Calculated properties

B2 AgZn by SevenNet-l3i5 (machine-learned potential) => volume 16.3 Å³ per atom [measured: volume 15.72 Å³/atom (diffraction)]
cesium hexafluorosilicate (space group Fm-3m) by DFT (PBEsol) => density 3.942 g/cm³, mean distance to the nearest neighbour 2.034 Å, lattice constant a 8.825 Å, mean distance from the Cs site to its 12 nearest neighbours 3.159 Å [measured: a = 8.89 Å]
S4Se4TaW3 (space group P3m1), uniaxial [1-100] strain of -1.5% by DFT (PBEsol) => density of states within about 0.4 eV of the Fermi level 0.193 states/eV per atom
AlFeP2S6, nanosheet, uniaxial ε = +1.2% along the shortest lattice translation by DFT (PBEsol) => net magnetic moment 0.30 μB per atom
21R-silicon carbide, +4.5% uniaxial deformation along [1-100], cell otherwise fixed by DFT (PBE) => mean electron effective mass 0.40 electron masses [measured: unstrained SiC (alpha, wurtzite, P63mc): electron mass 0.6 m_e (300 K)]
CuGdLaO4 (space group I4mm) by DFT (r2SCAN) => density of states within about 0.4 eV of the Fermi level 0.116 states/eV per atom, spin polarisation near the Fermi level 3.83 %, largest spin moment on one atom 6.844 μB
RhTi (space group P-6m2) by LAK (remark: doubtful: it relaxed to a cell whose proportions differ from the given one's by over 8%) => density of states within about 0.2 eV of the Fermi level 1.188 states/eV per atom, mean Fermi velocity 2.726 10⁵ m/s
antiperovskite Cr3GaN, biaxially strained by -1% in the (001) plane by SCAN => density of states within about 0.2 eV of the Fermi level 0.857 states/eV per atom
Bi, sheet by DFT (LDA) (remark: doubtful: the k-points may have missed a band edge, or a crossing of bands) => calculated band gap 0.24 eV
ScInN2 (space group Pmn21) by GW (G0W0@PBE) => calculated band gap 2.29 eV
strontium titanate (space group P4mm), biaxially strained by -0.8% in the (001) plane by rigid-ion Morse (force field) (remark: doubtful) => lowest optical phonon at the zone centre (negative if imaginary) 171.3 cm⁻¹
high-temperature clinoenstatite (MgSiO3) (space group C2/c), -1% uniaxial strain along [010] by PET-OMAD-S (machine-learned potential) => energy relative to the unstrained cell 0.401 meV/atom, uniaxial stress, positive in tension -1.185 GPa
Cu2Sb (space group P4/nmm), -0.5% uniaxial strain along [110] by vdW-DF2 => volume 19.0 Å³ per atom [measured: unstrained Cu2Sb (P4/nmm): volume 16.28 Å³/atom (diffraction)]
MgO2Zn (space group R3m), biaxially strained by +2% in the (0001) plane by DFT (PBE) (remark: without LO-TO splitting) => highest zone-center phonon frequency 516 cm⁻¹
Cl3F3Sc2 (space group P-6m2) by hybrid DFT (HSE06) => calculated band gap 3.75 eV
Cu5Fe2Ir (space group I4/mmm), under 8 GPa pressure by DFT (PBE) => density of states within about 0.2 eV of the Fermi level 1.075 states/eV per atom, spin polarisation near the Fermi level -65.92 %, largest spin moment on one atom 2.717 μB